- Co4GeSi3 (R3), +2.25% shear strain between [11-20] and [0001]: PBE energy difference ΔE with respect to the unstrained lattice 1.787 meV/atom, τ 2.264 GPa
- rock-salt zirconium mononitride, +1.5% [001] uniaxial strain: r²SCAN DOS near E_F (about ±0.2 eV) 0.322 states/eV per atom, mean Fermi velocity ⟨v_F⟩ 10.42 10⁵ m/s
- Cr2AgTe4 (Fd-3m, #227), (001) in-plane biaxial strain of -1%: PBEsol computed bandgap 0.00 eV
- Pb3CGe2 (P3m1): LDA density 8.279 g/cm^3, average distance from each atom to its closest neighbor 2.483 angstrom, unit-cell edge length a 4.154 angstrom, c 10.46 angstrom, mean radius of the first coordination shell around the lead site 2.552 angstrom
- MgMn6Sn6 (P6/mmm), spins alternating (0001) planes: PBEsol unit-cell edge length a 5.375 angstrom, c 8.804 angstrom, density 8.037 g/cm^3, average distance from each atom to its closest neighbor 2.716 angstrom; vs measured: MgMn6Sn6 (P6/mmm): a = 5.52, c = 9.043 Å (powder XRD)
- Pb2BiNbO6 (Amm2), on the lattice of Ba2BiNbO6: PBEsol conduction-band effective mass 0.53 m_0
- Zn2SSe (P-4m2): PBEsol density 4.840 g/cm^3, average distance from each atom to its closest neighbor 2.359 angstrom, unit-cell edge length a 3.886 angstrom, c 5.493 angstrom, shortest interatomic distance involving Zn 2.338 angstrom
- VB3Si (P21/c): PBE maximum local spin moment 0.000 μ_B
- PbSiP2 (P3m1, #156): GW (G0W0@PBE) computed bandgap 0.61 eV
- Mo2SeTe3 (P3m1, #156): HSE06 computed lowest direct bandgap 1.056 eV
- AuCo4GaS8 (F-43m), at 4 GPa: B3LYP computed lowest direct bandgap 2.540 eV
- Y2TaNbO8 (C222, #21), at 1.5 gigapascals: HSE06@PBE computed bandgap 4.03 eV
- YSc4InN6 (Cm, #8), strained +1.2% in shear between [010] and [001]: PBEsol computed bandgap 0.63 eV
- rutile titania (P42/mnm, #136), -1.6% [001] uniaxial strain: GW (G0W0@PBE) computed lowest direct bandgap 3.172 eV; vs measured: unstrained TiO2 (rutile, P42/mnm): smallest direct gap 3.2 eV
- WMoTe4 (P-6m2, #187): PBE+D3(BJ) conduction-band effective mass 0.41 m_0
- cubic hafnia: r²SCAN volume per atom 10.6 Å3/atom; vs measured: volume 11.15 Å³/atom (diffraction)